We ran r2SCAN+D3(BJ) on HfSHBr (space group R3m, #160) and found that its atomic volume is 17.5 Å3/atom.
When FePt3Cu2 (space group Cmmm) is calculated with DFT-PBEsol, the atomic volume is 13.3 Å3/atom.
We ran vdW-DF3-opt1 on LaAg₂AlIn (space group P4/mmm, #123) and found that its atomic volume is 22.5 Å3/atom.
We ran DFT-PBEsol on AuSb (space group Pnma, #62) and found that its atomic volume is 21.8 Å3/atom.
We ran PET-OMat-S (machine-learned potential) on IrCoGe₂ (space group Fm3̄m, #225) and found that its atomic volume is 14.1 Å3/atom.
We ran DFT-HSE06 on TiPt₈ (space group I4/mmm, #139) and found that its atomic volume is 15.0 Å3/atom. In experiments on it, the volume is 14.96 Å³/atom (diffraction).
We ran PET-MAD-S 1.6 (machine-learned potential) on MgZnSc₄Se₈ (space group F4̄3m, #216) and found that its atomic volume is 24.3 Å3/atom.
When RbAgO2 (space group C2/c) is calculated with MACE-MPA-0+D3(BJ) (machine-learned potential) (remark: doubtful: it relaxed to a cell whose proportions differ from the given one's by over 8%), the atomic volume is 21.6 Å3/atom.
When NbO₂I (space group Pnma, #62) is calculated with DFT (LDA), the atomic volume is 18.3 Å3/atom.
When SrInP (space group Pnma, #62) is calculated with PET-MAD-S 1.6 (machine-learned potential), the atomic volume is 27.5 Å3/atom.
We ran PET-OMAD-S (machine-learned potential) on In3AlP4 (space group R-3m) and found that its atomic volume is 19.2 Å3/atom.
When CrAg₃S₄ (space group Fmm2, #42) is calculated with DFT-PBEsol, the atomic volume is 20.8 Å3/atom.